Simulation summary

When Cu$_{4}$B$_{4}$TeSe$_{7}$ (P1, No. 1) is calculated with r²SCAN, the net moment is 0.00 μB/atom.
We ran r²SCAN on Li$_{3}$B$_{2}$C$_{6}$ (Fmm2, No. 42) and found that its resistivity at 300 K of a square wire 8 nm wide in r2SCAN is 20.8 μΩ cm.
When CsZn2P2 (I4/mmm) (spin-orbit: if heavy) is calculated with r²SCAN, the phonon-limited resistivity at 300 K along the best direction is 23.54 μΩ cm, the ratio of the highest to the lowest resistivity by direction is 7.90, the phonon-limited resistivity at 77 K by Ziman's formula in r2SCAN, with any correction for spin-orbit coupling is 5.50 μΩ cm, the rise of the phonon-limited resistivity with temperature at 300 K in r2SCAN, with any correction for spin-orbit coupling is 0.362 % per K, the Drude lifetime of the electrons at 300 K in r2SCAN, with any correction for spin-orbit coupling is 13.4 fs and the plasma energy in r2SCAN, with any correction for spin-orbit coupling is 3.32 eV.
We ran Boltzmann equation in r²SCAN, with Sb's mass set to 180.9 on Zr6TaSbO17 (Ima2) (temperature: 300, mass of: Sb, mass: 180.9) and found that its mean width of the phonons, as a share of their frequency, at 300 K by the Boltzmann equation in r2SCAN, with one element's mass changed is 1.56 %, its share of the lattice thermal conductivity that is tunnelling between modes at 300 K by the Boltzmann equation in r2SCAN, with one element's mass changed is 14.25 %, its share of the heat-carrying phonons' scattering that is by four-phonon collisions at 300 K by the Boltzmann equation in r2SCAN, with one element's mass changed is 4.6 % and its free path beyond which half of the heat is carried at 300 K by the Boltzmann equation in r2SCAN, with one element's mass changed is 24.5 nm.
When InSbO$_{4}$ (Cmmm, No. 65) is calculated with r²SCAN+rVV10, the shear modulus is 84 GPa and the Young's modulus is 219 GPa.
We ran HSE on PbBi2MgTi2O9 (P3c1) and found that its energy of formation is -2.17 eV/atom.
Measurements on Ca2InN (Cmcm) find a band gap of 0 eV (a metal, no gap). We ran GGA-PBEsol on Ca2InN (Cmcm) and found that its calculated band gap is 0.00 eV.
When BaPt (Fm-3m, No. 225) is calculated with r²SCANh, the energy of formation is -0.80 eV/atom.